DFT results

Q: What does RPBE give for Mn2FeSn in Ama2?
A: The net spin moment is 1.3 μB/atom.
As measured, Mn2FeSn (alloy, P63/mmc) has a saturation moment per atom of 1.045 μB (5 K, neutron powder diffraction).

Task: estimate the LDA result for L10 PdZn in P4/mmm (remark: doubtful: it includes the strain energy of another functional's geometry).
Answer: ΔE_f -0.5 eV atom⁻¹

Task: estimate the rSCAN result for the point defect Sb_S (site 2 of 3) in PtSeS in P3m1 (16.7% Sb substitution).
Answer: density of states N(E) averaged over approximately E_F ± 0.4 eV 0.188 states/eV per atom

Q: What does rev-vdW-DF2 give for the point defect As_Te in ordered Cd0.5Hg0.5Te in P-4m2 (1 out of 16)?
A: The ΔE_sub is 1.0 eV.

Task: estimate the PBEsol result for the cubic GaN(110) surface (4.8 Å thick layer).
Answer: theoretical minimum vertical band gap 1.779 eV
In the lab, bulk GaN (zincblende, F-43m) shows a band gap of 3.3 eV (extrapolated to 0 K).

Q: What does PBEsol give for the Ru2CoPtAl4(110) surface in P4/mmm (10.5 Å thick layer)?
A: The nearest-neighbor distance averaged over all atoms is 2.503 Å, the slab thickness d between the centres of the outermost atoms is 8.618 Å and the shortest interatomic distance d_min is 2.388 Å.

Task: estimate the PBEsol result for Ti2VMoN2 in Imm2.
Answer: ΔE_f -1.1 eV atom⁻¹

Task: estimate the PBEsol result for the MoN(11-20) surface in P6_3/mmc (5.7 Å thick layer).
Answer: surface energy γ 2.6 J/m2

Q: What does PBEsol give for the point defect V_Al⁰ in ScInAlN3 in P3m1 (24 atoms per supercell) (remark: doubtful: the moment doesn't fit the electron count, so bands are partly filled on this k-mesh)?
A: The total spin magnetic moment of the cell is 1.25 μ_B and the maximum site-projected spin moment is 0.259 μ_B.

Task: estimate the r2SCAN+SOC result for the point defect Bi_Ta in a sheet of TaS2 (+4% in-plane biaxial strain, 1 in 12 substituted) (remark: doubtful: it includes the strain energy of another functional's geometry).
Answer: ΔE_sub 3.0 eV

Q: What does rev-vdW-DF2 give for the InGa4P3As2(11-20) surface in R3m (4.0 Å thick layer) (remark: doubtful: it includes the strain energy of another functional's geometry)?
A: The surface energy γ is 0.6 J/m2.

Task: estimate the r²SCAN result for Sr8H8Br7Cl in C2/m (closely spaced impurity pair).
Answer: minimum Cl–Cl separation 3.765 Å

Q: What does PBEsol give for Cu2GaBSe4 in I-4?
A: The theoretical minimum vertical band gap is 0.912 eV.

Task: estimate the PBEsol result for the Ge4SSeTe2(010) surface in Cm (10.0 Å thick layer).
Answer: surface energy γ 0.4 J/m2

Q: What does r²SCAN give for the rock-salt PbSe(110) surface in Fm-3m (17.5 Å thick layer) (remark: doubtful: it includes the strain energy of another functional's geometry)?
A: The surface energy γ is 0.4 J/m2.

Q: What does PBEsol give for the hcp Sr(10-10) surface (14.5 Å thick layer)?
A: The density of states N(E) averaged over approximately E_F ± 0.2 eV is 1.466 states/eV per atom.

Q: What does RPBE give for WMo2Si6 in Immm (remark: doubtful: it includes the strain energy of another functional's geometry)?
A: The ΔE_f is -0.4 eV atom⁻¹.

Q: What does PBEsol give for In2Ga2AsPSb2 in Cm?
A: The ΔE_f is -0.1 eV atom⁻¹.

Task: estimate the LDA result for ScGaAl2O6 in R3.
Answer: modulus of rigidity (Hill average) 110.8 GPa, E_VRH 286.4 GPa, c11 409.0 GPa, c12 180.7 GPa, c13 133.2 GPa and c33 364.7 GPa

Q: What does rev-vdW-DF2 give for the point defect I_Se (site 1 of 4) in WMoSe2Te2 in Pm (12.5% I substitution)?
A: The length of lattice vector a is 6.098 Å, the unit-cell parameter b is 3.430 Å, the unit-cell parameter c is 13.92 Å, the average bond length at the dopant site (3 nearest neighbors) is 2.824 Å and the volume change per atom is 3.604 %.

Q: What does LDA give for the Li2PdGa(110) surface in F-43m (12.8 Å thick layer) (remark: doubtful: it includes the strain energy of another functional's geometry)?
A: The surface energy γ is 1.1 J/m2.

Task: estimate the LAK result for Ir2ZnB2 in I4/mmm.
Answer: theoretical band-gap energy 0.0 eV

Task: estimate the PBEsol result for the point defect O_N (next to 1 Al and 3 Ga) in Ga3AlN3P in P3m1 (1 out of 12).
Answer: density of states N(E) averaged over approximately E_F ± 0.4 eV 0.101 states/eV per atom

Task: estimate the MACE-MPA-0+D3(BJ) (machine-learned potential) result for Bi4AsTe4Cl in C2/m.
Answer: B_0 37 GPa